Calculated properties

SevenNet-0 (machine-learned potential) run on ordered Hg0.5Zn0.5Se (space group P3m1) finished: bulk modulus = 47 GPa
PET-OMat-S (machine-learned potential) run on zinc metastannate (space group C2/m), +1.5% strain applied along the [001] axis finished: volume = 12.9 Å³ per atom
RPBE run on ordered Sc0.75Al0.25N (space group Cmmm), biaxial ε_∥ = -1.6%, (001) plane finished: energy relative to the unstrained cell = 7.791 meV/atom, mean in-plane stress, positive in tension = -7.439 GPa
MACE-MPA-0 (machine-learned potential) run on GeTaCSn (space group Pmm2) (remark: doubtful: it relaxed to a cell whose proportions differ from the given one's by over 8%; without LO-TO splitting) finished: highest zone-center phonon = 430 cm⁻¹
hybrid DFT (HSE06) run on tin(IV) selenide (space group P-3m1), cell parameters taken from SnS2 finished: calculated band gap = 0.63 eV; vs observed: unstrained SnSe2 (trigonal, P-3m1): band gap 0.97 eV
PBE+U run on KMn4O5F (space group P-4m2) finished: formation energy = -1.86 eV per atom
DFT (PBE) run on ZrSn3S8, 2D sheet, biaxially strained in plane by +1.2% finished: electron effective mass = 0.37 electron masses
DFT (PBEsol) run on zinc metavanadate (space group C2), +1.5% strain applied along the [001] axis finished: longest distance from V to its first shell of neighbours = 1.661 Å
DFT (PBEsol) run on Ga7AlSb8 (space group P-4m2) finished: lowest optical phonon at the zone centre (negative if imaginary) = 31.82 cm⁻¹
GFN1-xTB (tight binding) run on 2H-gallium(III) phosphide finished: volume = 22.5 Å³ per atom; vs observed: GaP (F-43m): volume 20.24 Å³/atom (diffraction)
DFT (LDA) run on ordered Sn0.5Ge0.5Se2, 2D sheet finished: electron affinity = 5.87 eV
PET-OMat-S (machine-learned potential) run on VMn5Co4 (space group P4/mmm) finished: lowest optical phonon at the zone centre (negative if imaginary) = 75.57 cm⁻¹
DFT (r2SCAN) run on TaNb2VC2 (space group Cm) finished: density of states within about 0.2 eV of the Fermi level = 0.313 states/eV per atom
SCAN run on TeO2Se (space group P4/mmm) finished: density of states within about 0.2 eV of the Fermi level = 0.751 states/eV per atom, mean Fermi velocity = 3.828 10⁵ m/s
PET-OMat-S (machine-learned potential) run on RuPdNi2Ge4 (space group Pm) finished: volume = 14.8 Å³ per atom
DFT (PBEsol) run on ordered SrHf0.5Zr0.5O3 (space group P4/mmm), cell parameters taken from Ba2HfZrO6 finished: calculated smallest direct gap = 3.663 eV
DFT (PBE) run on ordered Sr0.5Ca0.5CrBi2 (space group P4mm) (remark: not the ground state) finished: density = 7.524 g/cm³, mean distance to the nearest neighbour = 3.117 Å, lattice constant a = 4.644 Å, mean distance from the Cr site to its 4 nearest neighbours = 2.851 Å
SCAN run on Ta2TiVC4 (space group C2/m) finished: density of states within about 0.2 eV of the Fermi level = 0.396 states/eV per atom
DFT (PBEsol) run on lithium niobite (space group P63/mmc), biaxial ε_∥ = -2%, (11-20) plane finished: lattice constant a = 2.854 Å, lattice constant c = 10.18 Å, density = 6.014 g/cm³, mean distance to the nearest neighbour = 2.056 Å, shortest distance from O to its first shell of neighbours = 2.041 Å, longest distance from O to its first shell of neighbours = 2.123 Å; vs observed: unstrained LiNbO2 (P63/mmc): a = 2.921, c = 10.459 Å (diffraction)
PET-OMat-S (machine-learned potential) run on ordered Ta0.5Nb0.5MoIr2Si2 (space group Pm), biaxial ε_∥ = -2.4%, (001) plane finished: energy relative to the unstrained cell = 22.62 meV/atom, mean in-plane stress, positive in tension = -10.67 GPa
PET-OMat-S (machine-learned potential) run on Zr3GeO8 (space group I-42m), -0.8% biaxial strain in the (001) plane finished: energy relative to the unstrained cell = 2.090 meV/atom, mean in-plane stress, positive in tension = -3.736 GPa
DFT (PBE) run on Ta3Nb2VN6 (space group Pm), biaxial ε_∥ = -1%, (100) plane finished: longest distance from Nb to its first shell of neighbours = 2.288 Å, strain normal to the (100) plane = 0.593 %
DFT (PBE) run on InGaAlN3 (space group P3m1), biaxial ε_∥ = -0.75%, (11-20) plane finished: lattice constant a = 3.062 Å, lattice constant c = 7.551 Å, density = 6.827 g/cm³, mean distance to the nearest neighbour = 2.126 Å, shortest distance from In to its first shell of neighbours = 2.286 Å, longest distance from In to its first shell of neighbours = 2.294 Å
DFT (PBEsol) run on ordered In0.5Ga0.5P (space group Pmn21), +1.5% shear deformation between [001] and [100] finished: energy relative to the unstrained cell = 0.515 meV/atom, shear stress = 0.486 GPa
CHGNet 0.3.0 (machine-learned potential) run on zinc-blende ZnS (space group F-43m) finished: shear modulus (Hill average) = 15.73 GPa, Young's modulus (Hill average) = 43.15 GPa, elastic constant C11 = 70.53 GPa, elastic constant C12 = 48.83 GPa, elastic constant C44 = 20.18 GPa, Poisson's ratio (Hill average) = 0.372; vs observed: shear modulus 33 GPa (cubic, polycrystal, 293 K, isotropic average from single-crystal data), Young's modulus 74.5 GPa (zinc blende), C11 104.62 GPa (β, single crystal), C12 64.6 GPa (cubic), C44 44.8 GPa (zincblende), Poisson's ratio 0.29 (sphalerite, CVD material)
DFT (PBEsol) run on MgZn2O3 (space group Cc) finished: shortest distance from Zn to its first shell of neighbours = 1.971 Å, longest distance from Zn to its first shell of neighbours = 1.993 Å
DFT (PBE) run on ordered TiTa0.5Nb0.5Ru2 (space group P4/mmm) finished: volume = 15.3 Å³ per atom
DFT (PBE) run on Hf4CoSb2 (space group I4/mcm) finished: lattice constant a = 10.87 Å, lattice constant c = 5.139 Å
DFT (PBEsol) run on ordered SnGePI0.5Br0.5, 2D sheet finished: lattice constant a = 3.874 Å, lattice constant b = 4.480 Å, mean distance to the nearest neighbour = 2.601 Å, height between the outermost atoms = 9.130 Å, shortest distance from P to its first shell of neighbours = 2.386 Å, longest distance from P to its first shell of neighbours = 2.698 Å
DFT (PBE) run on rock-salt InN (space group Fm-3m), started as Cmcm finished: density = 8.245 g/cm³, mean distance to the nearest neighbour = 2.350 Å, lattice constant a = 4.699 Å, shortest distance from In to another atom = 2.350 Å; vs observed: InN (wurtzite, P63mc): density 6.916 g/cm³ (X-ray density)
MACE-MPA-0 (machine-learned potential) run on ordered CdS0.5Se0.5 (space group P3m1) finished: shear modulus (Hill average) = 13.86 GPa, Young's modulus (Hill average) = 37.63 GPa, elastic constant C11 = 62.15 GPa, elastic constant C12 = 37.08 GPa, elastic constant C13 = 30.27 GPa, elastic constant C33 = 78.34 GPa
PBE0 run on B1 rubidium chloride finished: calculated band gap = 7.00 eV; vs observed: band gap 8.3 eV